Calculated properties

NiRhAl [P3m1, #156] was studied in GGA-PBEsol (remark: without LO-TO splitting), where its ω_max(Γ) equals 389 1/cm. beta-AgI [P63mc] was studied in GFN1-xTB (tight binding) (remark: without LO-TO splitting), where its ω_max(Γ) equals 144 1/cm. When AgI (P63mc) is measured, the highest zone-centre phonon is 112 cm⁻¹ (nanostructure, Raman scattering). rock-salt PbSe (-2.4% biaxial strain in the (001) plane, other dimensions held) was studied in LDA (remark: without LO-TO splitting), where its ω_max(Γ) equals 74 1/cm. As measured, unstrained PbSe (NaCl type, Fm-3m) has a zone-centre TO phonon of 44 cm⁻¹ (77 K). Within SevenNet-l3i5 (machine-learned potential), Ti₂RuMo [P4/mmm, #123] (remark: without LO-TO splitting) is found to have an ω_max(Γ) of 260 1/cm. Within GGA-PBEsol, MgCuSn [F-43m] (remark: without LO-TO splitting) is found to have an ω_max(Γ) of 230 1/cm. Ca₂ZnP₂ [I4/mmm, #139] was studied in PET-OMat-S (machine-learned potential) (remark: without LO-TO splitting), where its ω_max(Γ) equals 408 1/cm. AlSb [F-43m] (at 6 GPa) was studied in LDA (remark: without LO-TO splitting), where its ω_max(Γ) equals 349 1/cm. Experimentally, AlSb (F-43m) at ambient pressure has a highest zone-centre phonon of 319 cm⁻¹ (infrared reststrahlen reflectivity). Within PET-OMAD-S (machine-learned potential), AuCu3-type ScIn₃ [Pm3̄m, #221] (on the lattice of YIn3) (remark: without LO-TO splitting) is found to have an ω_max(Γ) of 158 1/cm. cubic KTaO₃ (-3.6% biaxial strain in the (001) plane) was studied in GGA-PBEsol (remark: without LO-TO splitting), where its ω_max(Γ) equals 688 1/cm. Measurements on unstrained KTaO3 (Pm-3m) find a highest zone-centre phonon of 543 cm⁻¹ (powder, 300 K, infrared reflectivity). Within GGA-PBEsol, cubic Li₃Bi (remark: without LO-TO splitting) is found to have an ω_max(Γ) of 323 1/cm. Within GGA-PBE, NbSiC₂ [P4̄m2, #115] (remark: without LO-TO splitting) is found to have an ω_max(Γ) of 690 1/cm. anti-CdCl2-type Cs₂O (at 4.5 GPa) was studied in PET-OMAD-S (machine-learned potential) (remark: without LO-TO splitting), where its ω_max(Γ) equals 306 1/cm. LaRh₂Si₂ [I4/mmm, #139] was studied in PET-OMAD-S (machine-learned potential) (remark: without LO-TO splitting), where its ω_max(Γ) equals 351 1/cm. BaFe₂P₂ [I4/mmm, #139] was studied in PET-OMAD-S (machine-learned potential) (remark: without LO-TO splitting), where its ω_max(Γ) equals 419 1/cm. CdAs₂O₆ [P3̄1m, #162] (at 1.5 GPa) was studied in GGA-PBEsol (remark: without LO-TO splitting), where its ω_max(Γ) equals 727 1/cm. Within LDA, ordered SbP₁.₅As₀.₅Al [P3m1, #156] (remark: without LO-TO splitting) is found to have an ω_max(Γ) of 441 1/cm. Within r²SCAN, hcp Zn [P63/mmc] (at 4 GPa) (remark: without LO-TO splitting) is found to have an ω_max(Γ) of 154 1/cm. Experiment gives Zn (hcp, P63/mmc) at ambient pressure a highest zone-centre phonon of 4.57 THz, or 152 cm⁻¹ (80 K, Γ3+ mode). CdCN₂ [R3̄m, #166] was studied in PET-OMAD-S (machine-learned potential) (remark: without LO-TO splitting), where its ω_max(Γ) equals 2031 1/cm. Within r²SCAN, HfZr₂C₂N [P3m1, #156] (remark: without LO-TO splitting) is found to have an ω_max(Γ) of 640 1/cm. BN [F4̄3m, #216] (at 20 GPa) was studied in GGA-PBE (remark: without LO-TO splitting), where its ω_max(Γ) equals 1090 1/cm. Experimentally, BN (F-43m) at ambient pressure has a highest zone-centre phonon of 1054 cm⁻¹. Within PET-MAD-S 1.6 (machine-learned potential), hexagonal diamond Si [P6₃/mmc, #194] (+2.25% shear strain between [1-100] and [11-20]) (remark: without LO-TO splitting) is found to have an ω_max(Γ) of 508 1/cm. In the lab, unstrained Si (4-layer polytype, P63/mmc) shows a highest zone-centre phonon of 516 cm⁻¹ (powder, Raman at room temperature). wurtzite CdS (+1.5% biaxial strain in the (0001) plane) was studied in GGA-PBEsol (remark: without LO-TO splitting), where its ω_max(Γ) equals 290 1/cm. As measured, CdS (F-43m) has a highest zone-centre phonon of 246 cm⁻¹ (film, 4.1 nm, 100 K, in situ resonant Raman). B₂PSb [P4̄m2, #115] (at 2 GPa) was studied in GGA-PBEsol (remark: without LO-TO splitting), where its ω_max(Γ) equals 714 1/cm. Within Tersoff (force field), zinc-blende Si₀.₅Ge₀.₅ (-2.4% biaxial strain in the (001) plane) (remark: without LO-TO splitting) is found to have an ω_max(Γ) of 468 1/cm. Experiment gives Si0.5Ge0.5 (diamond-type random alloy, Fd-3m) a highest zone-centre phonon of 490 cm⁻¹ (film, 300 K, Raman scattering). Within MACE-MPA-0 (machine-learned potential), GaBAsSb [R3m, #160] (+2.4% biaxial strain in the (0001) plane, other dimensions held) (remark: without LO-TO splitting) is found to have an ω_max(Γ) of 383 1/cm. anatase-type SnO₂ was studied in GGA-PBEsol (remark: without LO-TO splitting), where its ω_max(Γ) equals 722 1/cm. Measurements on SnO2 (rutile (cassiterite), P42/mnm) find a highest zone-centre phonon of 773 cm⁻¹ (Raman). GaAs (+2.4% uniaxial strain along [110]) was studied in bond-order (force field) (remark: without LO-TO splitting), where its ω_max(Γ) equals 302 1/cm. In the lab, unstrained GaAs (F-43m) shows a highest zone-centre phonon of 267.5 cm⁻¹ (zone-centre TO phonon). Within PET-OMAD-S (machine-learned potential), ordered InP₀.₇₅As₀.₂₅ [P4̄m2, #115] (remark: without LO-TO splitting) is found to have an ω_max(Γ) of 319 1/cm. Within SevenNet-0 (machine-learned potential), TiHfCO [P4/mmm] (remark: without LO-TO splitting) is found to have an ω_max(Γ) of 490 1/cm. Within r²SCAN, AlB2-type NbB₂ [P6/mmm, #191] (remark: without LO-TO splitting) is found to have an ω_max(Γ) of 796 1/cm. Within revPBE, ordered In₀.₅Sc₀.₅N [P4̄m2, #115] (remark: without LO-TO splitting) is found to have an ω_max(Γ) of 559 1/cm. NiAgCu2 [P4/mmm] was studied in GGA-PBEsol (remark: without LO-TO splitting), where its ω_max(Γ) equals 247 1/cm.